Simulation summary

We ran PET-OMat-S (machine-learned potential) on IrPdNi2Si4 in Pm and found that its lowest q = 0 optical phonon frequency ν_opt (minus sign if imaginary) is 97.51 cm⁻¹.
When Pb3SeTe2 in P-3m1, #164 is calculated with optB88-vdW, the atomic volume is 33.9 Å³/atom.
We ran rev-vdW-DF2 on Au4N3Br2Cl in C2 (+3% uniaxial strain along [100], other dimensions held) (remark: doubtful) and found that its DOS near E_F (about ±0.2 eV) is 0.248 states/eV per atom.
When Ga2AlAs3 in P3m1, #156 (biaxially strained by -2.4% in the (10-10) plane) is calculated with PET-OMAD-S (machine-learned potential), the strain energy is 11.13 meV per atom and the average in-plane stress (tensile positive) is -3.322 GPa.
When Li2PbO2 in C2/c, #15 is calculated with r2SCAN meta-GGA (remark: doubtful), the harmonic average of the effective mass of holes over crystal directions is 1.597 m₀.
When a 2D sheet of GaSe (gallium selenide) is calculated with PBE0@PBE, the ionization energy is 6.61 eV.
When CsLaS2 in R-3m, #166 is calculated with DFT (PBEsol), the atomic volume is 31.5 Å³/atom.
We ran DFT (PBEsol) on ordered Ge1.5Si1.5N4 in Pm, #6 and found that its harmonic average of the effective mass of holes over crystal directions is 1.279 m₀.
We ran DFT (PBE) on ordered PbHf0.5Ti0.5O3 in Pmm2, #25 (remark: doubtful) and found that its harmonic average of the effective mass of holes over crystal directions is 0.553 m₀.
When HfZrNbN3 in P3m1, #156 (+1.5% uniaxial deformation along [0001]) is calculated with DFT (PBEsol), the average transverse strain is -0.460 %.
We ran PBEsol+D3 on MgSiO3 (magnesium metasilicate) in R32, #155 (+2.4% uniaxial deformation along [1-100]) and found that its effective mass of electrons is 0.36 m₀.
When stishovite (SiO2) in P42/mnm (+2.4% uniaxial strain along [110]) is calculated with HSE06@PBE, the calculated energy band gap is 6.93 eV. Experimentally, unstrained SiO2 (P42/mnm) has an optical gap of 8.75 eV (single crystal, 290 K, optical absorption threshold).
We ran DFT (PBEsol) on ordered In0.125Ga0.75Al0.125N in Pm, #6 ((010) biaxial strain, ε_∥ = +1%, ε_⊥ = 0) and found that its strain energy is 3.163 meV per atom and its average in-plane stress (tensile positive) is 4.202 GPa.
When ordered In0.5Al0.5Y2N3 in P3m1, #156 is calculated with r2SCAN meta-GGA, the calculated lowest direct band-gap energy E_dir is 1.801 eV.
When β-tin selenide is calculated with r²SCAN+rVV10, the formation energy from the elements is -0.47 eV atom⁻¹. When SnSe (Cmcm) is measured, the formation enthalpy is -94.5 kJ/mol, or -0.49 eV/atom (β, 298 K).
We ran PBE+U on Li3CuV2O6 in C2/m, #12 and found that its formation energy from the elements is -2.18 eV atom⁻¹.